Calculated properties

Cu₂GeO₃ (Cmc2₁) by PBEsol -> ΔH_f -0.91 eV per atom
Cs₅Tl₃Ni₈Cr₁₂O₄₈ (P1) by r²SCAN+U -> mean atomic volume 14.7 Å³ per atom
TaO₂Br (tantalum dioxybromide) (P4/mmm) by r²SCAN -> K_0 48 GPa
Mo2Tc (P-3m1) by r²SCAN -> mean atomic volume 15.2 Å³ per atom
karrooite (MgTi2O5) (Cmcm) by r²SCAN (remark: without LO-TO splitting) -> top zone-centre optical mode 792 1/cm; vs measured: highest zone-centre phonon = 784 cm⁻¹ (at room temperature, by Raman spectroscopy, on a powder)
barium nickel oxide (Ba₃NiO₄) (R-3) by r²SCAN+U -> mean atomic volume 18.5 Å³ per atom
BeTiGeO₅ (Pnma) by r²SCAN -> optical dielectric constant 4.39, min ω_opt(Γ) 55 1/cm, highest optical phonon frequency for q → 0 including the nonanalytic term 1119 1/cm
InAlTe₂IBr (P3m1) by HSE06 -> theoretical direct gap E_g^dir 2.22 eV, theoretical E_g (with SOC) 1.71 eV
sodium calcium lanthanum telluride (Na₆CaLaTe₂) (P4/nmm) by r²SCAN -> mean atomic volume 37.2 Å³ per atom
intermetallic TbNiAl₂ (Cmcm) by PBEsol -> mean atomic volume 17.4 Å³ per atom
Y5Th3B20 (P1) by r²SCAN -> magnetic moment 0.00 μB/atom
strontium mercury cadmium oxide (Sr₂Hg₃CdO₆) (P6₃/mcm) by SCAN -> ΔH_f -1.51 eV per atom